Calculated properties

Crystal & Symmetry & System & Theory & Remark & Result & observed \\
\hline
As2Fe2K & I4/mmm & - & GGA-PBEsol & - & unit cell dimension a 3.691 Å; c lattice constant 13.86 Å & a = 3.841, c = 13.837 Å (ThCr2Si2-type tetragonal (122-type), powder) \\
NaTiO2 & R3m & neutral Ti vacancy, 28-atom cell & r²SCAN & doubtful: the average over energy may be far from the value at the Fermi level itself, and can even change the other way & density of electronic states g(E) within roughly 0.4 eV on either side of the Fermi level 0.337 states/eV per atom & - \\
CoNiSi2 & Pmn21 & -1.5% biaxial strain in the (100) plane, indexed on the ordered cell & GGA-PBEsol & - & density of electronic states g(E) within roughly 0.4 eV on either side of the Fermi level 0.321 states/eV per atom & - \\
AlGa2In2P5 & Cm & neutral In-on-Ga antisite defect (site 1 of 2), 30-atom cell, chemical potentials of the pure elements & GGA-PBEsol & - & defect formation energy 0.32 eV & - \\
Pt2Si3(0001) surface & P63/mmc & t_film = 12.1 Å & GGA-PBEsol & - & surface energy per unit area 1.33 J/m^2 & - \\
MoC & P63/mmc & (10-10) surface, 5.0 Å film & GGA-PBE & - & average nearest-neighbor distance 2.104 Å; geometric slab thickness excluding atomic radii 3.724 Å; shortest interatomic distance 2.091 Å & - \\
CaSb2 & - & thin film exposing the (010) face, thickness t ≈ 9 Å & GGA-PBE & - & unit cell dimension a 4.672 Å; unit-cell parameter b 8.857 Å; average nearest-neighbor distance 3.011 Å; height difference Δz between the highest and lowest atoms 6.639 Å & - \\
L11 CuPt & - & neutral Cu vacancy defect, 32-site supercell & GGA-PBEsol & - & average outward movement of the atoms coordinating the defect site -0.019 Å; maximum host-atom displacement 0.025 Å & - \\
GeHf4O16Si2Sn & P-4m2 & - & LDA & doubtful: it includes the strain energy of another functional's geometry & ΔEf -3.14 eV atom⁻¹ & - \\
GeHf3N8Sn4 & Pm & - & PET-OMat-S (machine-learned potential) & - & transverse acoustic velocity vT in polycrystalline form 2.229 km s⁻¹; Debye temperature from elastic constants 290.4 K & - \\
FeNi & - & thin film exposing the (001) face, ~9 Å slab cut parallel to the {10-10} planes of the hexagonal parent structure & LDA (VWN) & - & calculated VBM–CBM gap 0.00 eV & - \\
GeO8Si2Sn & Pmmm & - & HSE & doubtful: it includes the strain energy of another functional's geometry & ΔH_mix relative to SnSi3O8 (Pmmm) and SnGe3O8 (Pmmm) 41.04 meV/atom & - \\